Formula, Symmetry, Functional, Computed E_gap [eV], measured
ZrGeTe, P4/nmm, HSE06, 0.00, "band gap 0 eV (tetragonal ZrSiS-type (PbFCl-type), metallic, no gap)"
Nb2MnCo3, "P6_3/mmc, hexagonal", r²SCAN, 0.00, -
La3B2N3, "P2/m, monoclinic", HSE06, 0.00, -
langbeinite-type Cs2Mg2W3O12, -, HSE06, 6.39, -
W3MoTe2Se4S2, "P3m1, trigonal", HSE06, 0.20, -
PdPtSe4, "C2/m, monoclinic", r2SCAN+rVV10, 0.00, -
CrW2TeO12, "P1, triclinic", HSE06, 3.09, -
MgCo3MnO8, "C2, monoclinic", HSE06, 2.47, -
CrFe3P4, "Pm, monoclinic", HSE06, 0.00, -
iron borate, "P6_3/mmc, hexagonal", HSE06, 2.95, -
RbK2AlF6, "P2_1/c, monoclinic", HSE06, 8.65, -
Y2Al, "P6_3/mmc, hexagonal", r²SCAN, 0.00, -
Rb2Li4Gd4S9, "C2/m, monoclinic", HSE06, 2.88, -
molybdenum tetrabromide, "Cmc2_1, orthorhombic", r2SCAN+U+rVV10, 0.06, -
Ag3ZnF6, "P2_1/c, monoclinic", HSE06, 1.65, -
RbSc5S8, C2/m, r²SCAN, 1.89, -
OsSbSe, "P2_1/c, monoclinic", r²SCAN, 1.24, -
NbTeI3, P2/c, HSE06, 1.22, -
(H3O)2SnCl6·8H2O, "P2_1/c, monoclinic", HSE06, 4.66, -
Cu2ZnMnTe4, I-42m, HSE06, 0.00, -
Fe4Rh2Pd5, C2/m, HSE06, 0.00, -
Ca3SbP, "C2/m, monoclinic", HSE06, 1.26, -
Ni6Zn2Al, P-62m, r²SCAN, 0.00, -
FeTi2(PO4)3, "R-3c, rhombohedral", HSE06, 0.48, -
TlVAsO6, "C2, monoclinic", HSE06, 1.68, -
AgBiZnF6, "P-31c, trigonal", r²SCAN, 3.19, -
MgAl2SnO6, R3, HSE06, 5.16, -
NbNiCuZn, P4mm, r²SCAN, 0.00, -
Fr2PdC2, P-3m1, HSE06, 2.53, -
Rb4IrO4, "C2/m, monoclinic", r²SCAN, 1.01, -
MnBrCl2, "C2/m, monoclinic", HSE06, 1.87, -
Mg2B24C, "P-4n2, tetragonal", GW (G0W0 from r2SCAN), 3.59, -